DFT results

La3BO3S3 (P-1)
functional: r²SCAN
remark: without LO-TO splitting
highest optical phonon frequency at Γ: 1274 cm⁻¹

yttrium platinum borocarbide (YPt2B2C) (I4/mmm)
functional: r²SCAN
remark: without LO-TO splitting
highest optical phonon frequency at Γ: 1362 cm⁻¹

BiB4O9H3 (P-1)
functional: r2SCAN+rVV10
remark: without LO-TO splitting
highest optical phonon frequency at Γ: 3464 cm⁻¹

thulium stannate (Tm2Sn2O7) (Fd-3m)
functional: r²SCAN
remark: without LO-TO splitting
highest optical phonon frequency at Γ: 764 cm⁻¹

C16H12CoN8 (P-1)
functional: r2SCAN+rVV10
remark: without LO-TO splitting
highest optical phonon frequency at Γ: 3515 cm⁻¹

SmCsSiS4 (P212121)
functional: r2SCAN+rVV10
remark: without LO-TO splitting
highest optical phonon frequency at Γ: 570 cm⁻¹

Ru4YLaP4 (P4/mmm)
functional: r²SCAN
remark: without LO-TO splitting
highest optical phonon frequency at Γ: 405 cm⁻¹

BiMgO5As (P-1)
functional: r²SCAN
remark: without LO-TO splitting
highest optical phonon frequency at Γ: 859 cm⁻¹

Ir2Ba5O10 (C2221)
functional: r²SCAN
remark: without LO-TO splitting
highest optical phonon frequency at Γ: 712 cm⁻¹

NiAg2GeS4 (P1)
functional: r²SCAN
remark: without LO-TO splitting
highest optical phonon frequency at Γ: 371 cm⁻¹

CuSbF7 (Imma)
functional: r²SCAN
remark: without LO-TO splitting
highest optical phonon frequency at Γ: 707 cm⁻¹

bismuth niobate (BiNbO4) (Pnna)
functional: r²SCAN
remark: without LO-TO splitting
highest optical phonon frequency at Γ: 882 cm⁻¹
observed: highest zone-centre phonon 894 cm⁻¹ (powder, Raman scattering at room temperature)

silicon ditelluride (SiTe2) (Ibam)
functional: r2SCAN+rVV10
remark: without LO-TO splitting
highest optical phonon frequency at Γ: 411 cm⁻¹

beta-Cu4BaS3
functional: r²SCAN
remark: has imaginary modes; without LO-TO splitting
highest optical phonon frequency at Γ: 310 cm⁻¹

VSnMnF6 (P-31c)
functional: r2SCAN+U
remark: has imaginary modes; without LO-TO splitting
highest optical phonon frequency at Γ: 468 cm⁻¹

β-VO(PO4) (Pnma)
functional: r²SCAN
remark: without LO-TO splitting
highest optical phonon frequency at Γ: 1167 cm⁻¹

cesium manganese iodide (CsMnI3) (P63/mmc)
functional: r2SCAN+U+rVV10
remark: without LO-TO splitting
highest optical phonon frequency at Γ: 183 cm⁻¹

GeVO2 (C2/m)
functional: r2SCAN+U
remark: has imaginary modes; without LO-TO splitting
highest optical phonon frequency at Γ: 576 cm⁻¹

CsC10 (Im-3)
functional: r²SCAN
remark: without LO-TO splitting
highest optical phonon frequency at Γ: 1512 cm⁻¹
observed: CsC10 (Im-3): highest zone-centre phonon 1480.5 cm⁻¹ (film, highest Raman-active mode, Raman scattering)

iron(III) selenate (Fe2(SeO4)3) (R-3)
functional: r2SCAN+U
remark: without LO-TO splitting
highest optical phonon frequency at Γ: 976 cm⁻¹

Co2YB2 (I4/mmm)
functional: r²SCAN
remark: without LO-TO splitting
highest optical phonon frequency at Γ: 606 cm⁻¹

BiAu3O6 (C2/m)
functional: r²SCAN
remark: without LO-TO splitting
highest optical phonon frequency at Γ: 693 cm⁻¹

TiNF (Pmmn)
functional: r2SCAN+rVV10
remark: without LO-TO splitting
highest optical phonon frequency at Γ: 668 cm⁻¹

BeZn2MgO4 (I-42m)
functional: r²SCAN
remark: without LO-TO splitting
highest optical phonon frequency at Γ: 655 cm⁻¹